First-principles data

GaS [P-6m2] was studied in PBE+D3(BJ), where its mean atomic volume equals 21.7 Å^3/atom. In the lab, GaS (P63/mmc) shows a volume of 21.57 Å³/atom (diffraction).

Within rVV10, 1T-vanadium(IV) sulfide is found to have a magnetization M of 0.19 Bohr magnetons per atom.

Within rev-vdW-DF2, Pb2SiC [P-6m2] (remark: doubtful: it relaxed to a cell whose proportions differ from the given one's by over 8%) is found to have a ΔE_f of 1.70 eV/atom.

Within DFT (PBEsol), alpha-titanium aluminium carbide 312 ((0001) biaxial strain, ε = -0.5%) is found to have a mean atomic volume of 12.3 Å^3/atom.

Within DFT (PBE), monoclinic platinum nickel germanide (PtNiGe) [Pm, no. 6] ((010) biaxial strain, ε = -1.6%) is found to have a cell length a of 6.393 Å, a b lattice parameter of 3.729 Å, a cell parameter along the c axis of 7.224 Å, a calculated density of 12.59 g/cm3, an average distance from each atom to its closest neighbor of 2.387 Å and a minimum distance from Ge to its nearest neighbors of 2.281 Å.

Within DFT (PBE), NaTiNI [R3m] is found to have a calculated energy gap of 0.00 eV.

Within DFT (PBEsol), monoclinic barium lanthanum silver sulfide (Ba2LaAg5S6) [C2/m, no. 12] ((001) biaxial strain, ε = +1.2%) is found to have a first-shell Ag bond distance (max.) of 2.945 Å and an out-of-plane strain normal to (001) of -0.896 %.

cubic sodium molybdenum selenide (NaMoSe3) [Pm-3m, no. 221] was studied in DFT-LDA, where its calculated density equals 4.997 g/cm3, its average distance from each atom to its closest neighbor equals 2.657 Å, its cell length a equals 4.908 Å and its mean distance d_avg of the 2 nearest atoms from the Se site equals 2.454 Å.

monoclinic CoNi3GeSi3 [Pm, no. 6] (at p = 3 GPa) was studied in DFT (PBEsol), where its N(E) within ~0.2 eV of E_F equals 0.270 states/eV per atom.

Within DFT (PBE), trigonal intermetallic TaWCo [P3m1, no. 156] is found to have a magnetization M of 0.28 Bohr magnetons per atom.

trigonal tungsten molybdenum nitride (WMoN2) [P-3m1, no. 164] was studied in DFT (PBEsol), where its N(E) within ~0.2 eV of E_F equals 0.453 states/eV per atom and its Fermi velocity averaged over the Fermi surface equals 7.236 10⁵ m/s.

cubic iridium cadmium nitride (Ir3CdN) [Pm-3m, no. 221] was studied in DFT (PBE), where its N(E) within ~0.2 eV of E_F equals 0.840 states/eV per atom.

A 2D form of vanadium tin selenide (VSnSe4) was studied in r2SCAN meta-GGA (remark: doubtful), where its electron spin polarization in an energy window around E_F equals 64.59 % and its maximum site-projected spin moment equals 1.265 μ_B.

Within DFT-LDA, orthorhombic yttrium orthotantalate [Cmmm, no. 65] (remark: doubtful: it includes the strain energy of another functional's geometry) is found to have a ΔE_f of -3.51 eV/atom. Experiment gives YTaO4 (M' monoclinic, P2/c) a formation enthalpy of -2067 kJ/mol, or -3.571 eV/atom (powder, 298 K, oxide melt solution calorimetry with literature oxide enthalpies).

Within EAM (force field), NiCuAl [P3m1] (remark: doubtful: it relaxed to a cell whose proportions differ from the given one's by over 8%) is found to have a lowest optical phonon frequency at Γ (imaginary shown as negative) of 83.77 1/cm.

hexagonal silicon dioxide [P6222, no. 180] ((11-20) biaxial strain, ε = -1%) was studied in r2SCAN meta-GGA, where its strain energy per atom equals 2.126 meV/atom and its average in-plane stress (tensile positive) equals -2.228 GPa.